DFT results

Formula & Space group & System & experiment & Functional & Result \\
\hline
HfNiPtZn & F$\bar{4}$3m & - & - & r2SCAN+rVV10 & density of electronic states g(E) within roughly 0.4 eV on either side of the Fermi level 0.550 states/eV per atom \\
Al$_{15}$Ca$_{2}$Cu$_{8}$Pb & C2 & - & - & PBEsol & density of electronic states g(E) within roughly 0.4 eV on either side of the Fermi level 0.259 states/eV per atom \\
HfTi4C5 & I4/mmm & neutral C vacancy (next to 4 Hf and 2 Ti), 50-atom cell, from the pure elements & - & PBEsol & E$_{form}$ 0.7 eV \\
MgAu6Zn5 & Immm & (001) surface, 6.6 Å film & - & BEEF-vdW & calculated E$_{gap}$ 0.0 eV \\
MgLu3Rh3Cu2 & Amm2 & - & - & PBEsol & formation energy -0.5 eV per atom \\
Pd$_{13}$Sn$_{2}$ & P$\bar{1}$ & (100) face, 9.0 Å thick film & - & mBEEF & E$_{vac}$ − E$_{F}$ 4.8 eV \\
NbRh$_{2}$Ru$_{4}$Ta & Pmm2 & - & - & N12 & density of electronic states g(E) within roughly 0.4 eV on either side of the Fermi level 0.990 states/eV per atom \\
C$_{3}$O$_{9}$Pb$_{2}$Sr & C2 & - & - & mBJ & harmonic average of the effective mass of holes over crystal directions 2.857 m_0 \\
AlCuSTe & Cc & $\mathrm{Se_{Te}}$, substituted fraction x = 1/10 & - & DD-RSH-CAM & calculated width of the largest electronic gap close to E$_{F}$ 2.889 eV; calculated electronic gap between occupied and empty levels 2.889 eV \\
NbO$_{4}$Rh & - & (001) film, roughly 13 angstroms thick, using the ordered phase's crystallographic axes, outermost oxygen atoms replaced by selenium & - & PBEsol & ionization potential 5.4 eV \\
GaAl2N3 & P31m & - & GaAl2N3 (alloy, P63mc): band gap = 4.87 eV (film, optical transmittance and reflectance) & DD-r2SCANH & calculated width of the largest electronic gap close to E$_{F}$ 5.481 eV; calculated electronic gap between occupied and empty levels 5.481 eV \\
O$_{6}$SbSrV & Cm & - & - & AK13 & average high-frequency dielectric constant 4.061; n$_{avg}$ (long-wavelength limit, mean over directions) 2.015 \\